DFT results

| crystal | space group | system | method | cell volume per atom [Å3/atom] | experiment |
|---|---|---|---|---|---|
| V3CuN | Pm-3m | - | DFT-LDA | 11 | - |
| Ba2PtCuAl4 | Amm2 | - | HSE06 hybrid DFT | 24 | - |
| Pt | - | -2.4% uniaxial strain along [001] | r2SCAN meta-GGA | 15 | unstrained Pt (Fm-3m): volume = 15.09 Å³/atom (diffraction) |
| Au6InGe | Fmmm | - | MACE-MPA-0 (machine-learned potential) | 19 | - |